With r2SCAN+rVV10, we obtain for the (130) surface of GeS2 (space group Ibam) a specific surface energy of 0.1 J/m^2. With HSE06, we obtain for Sr5Zr3F22 (space group P21212) a calculated band gap of 7.8 eV. With r2SCAN, we obtain for Tc3C2 (space group R-3m) a total magnetic moment per atom of 0.0 μB/atom. With r2SCAN, we obtain for Pt2GeAsS2 (space group P21) a mean atomic volume of 18 Å³/atom. Calculations on Y3ReO7 (space group C2221) with r2SCAN yield a fully quasi-harmonic mean linear thermal expansivity at T = 300 K computed with r2SCAN of 3.4 ppm/K and a fraction of the positive contribution to thermal expansion canceled by modes with negative Grüneisen parameters at 300 K (r2SCAN) of 37 %. With r2SCAN, we obtain for Ir2PbSn3Ge2 (space group P21) a modulus of rigidity of 21 GPa and a Young's modulus (Y) of 57 GPa. Calculations on CsIr8Zn2Al4As2 (space group P4/mmm) with r2SCAN yield a total magnetic moment per atom of 0.0 μB/atom. Calculations on ordered Mg0.25Hg0.5Cd0.25S (space group I-42m) with r2SCAN+rVV10 yield a bulk modulus B of 62 GPa. Calculations on NaHoGe2Te4 (space group R-3m) with r2SCAN+rVV10 yield a calculated density of 5.99 g/cc and a ΔE vs. competing phases of 70 meV/atom. With r2SCAN, we obtain for Al6C5 (space group P-3m1) a total magnetic moment per atom of 0.0 μB/atom. With r2SCAN, we obtain for CsTe2O6 (space group R-3m) a bulk modulus B of 116 GPa. Calculations on iodargyrite (AgI) with HSE06 yield a calculated minimum direct energy gap of 2.53 eV and a calculated band gap including spin-orbit coupling of 2.25 eV. Measurements on AgI (P63mc) find a band gap of 2.8 eV (wurtzite, 300 K) and a band gap of 2.8 eV.